First-principles data

| Formula | Symmetry | experimental value | Method | Remark | Result |
|---|---|---|---|---|---|
| Hg2GeTe4 | I-42m, tetragonal | Hg2GeTe4 (I-4): hole mass = 0.21 m_e (polycrystal, 323 K, density-of-states mass from Seebeck and Hall data) | HLE17 | - | hole mass (harmonic mean over directions) 0.249 m_e |
| CdHg4S2Se3 | Imm2, orthorhombic | - | PET-MAD-S 1.6 (machine-learned potential) | without LO-TO splitting | highest zone-center phonon 237 cm-1 |
| Pt3Al | P-6m2 | - | HISS | - | theoretical band gap 0.0 eV |
| LuScV2O8 | I-4, tetragonal | - | HSE06 | - | elastic constant C33 225.0 GPa; elastic constant C44 52.56 GPa; Poisson's ratio (Hill average) 0.334; longitudinal speed of sound in a polycrystal 6.594 km/s; transverse speed of sound in a polycrystal 3.294 km/s; elastic Debye temperature 496.5 K |